Computed values

| Formula | Symmetry | Case | Method | Remark | Result | experimental value |
|---|---|---|---|---|---|---|
| ZnCdSeTe | Pmm2, no. 25 | [010] axis strained uniaxially by -2% | PBEsol | - | CBM effective mass 0.06 m₀ | - |
| Tl2Ga2SbBi3 | Pm | -2.4% biaxial strain in the (001) plane | PET-OMat-S (machine-learned potential) | doubtful: it relaxed to a cell whose proportions differ from the given one's by over 8% | ΔE vs. the undeformed cell 2.922 meV/atom; mean biaxial stress (tension positive) -0.645 GPa | - |
| magnesium tin nitride | R3m, no. 160 | constrained to the MgGeN2 lattice | PBE | - | calculated VBM–CBM gap 0.16 eV | unstrained MgSnN2 (alloy, Fm-3m): band gap 2.3 eV |
| In2GaAlS6 | P-6m2, no. 187 | under 0.5 GPa | r2SCAN | - | calculated lowest direct bandgap 0.806 eV | - |
| Ga2AsSb | Pmm2 | - | r2SCAN | - | lattice parameter along the a axis 4.179 Å; lattice parameter b 4.179 Å; lattice parameter c 17.66 Å; D_calc 5.428 g cm⁻³; average nearest-neighbor distance 2.537 Å | - |
| MgCd2PbO4 | Amm2, no. 38 | - | LDA | - | calculated lowest direct bandgap 1.519 eV | - |
| rock-salt lanthanum monotelluride | - | - | LDA | - | electronic density of states near the Fermi level (within about 0.2 eV) 0.649 states/eV per atom; Fermi velocity averaged over the Fermi surface 6.867 10⁵ m/s; GH 24.36 GPa; Young's modulus (Voigt–Reuss–Hill average) 65.21 GPa; elastic stiffness c11 174.4 GPa; elastic stiffness c12 13.61 GPa | - |
| TaW | Cmmm | - | EAM (force field) | - | GH 104.6 GPa; Young's modulus (Voigt–Reuss–Hill average) 275.0 GPa; energy relative to the Imma phase -4.41 meV/atom; Poisson's ratio νH in the Hill approximation 0.315; longitudinal sound speed in the polycrystalline material 4.628 km s⁻¹; transverse sound velocity vt of the polycrystalline aggregate 2.406 km s⁻¹ | - |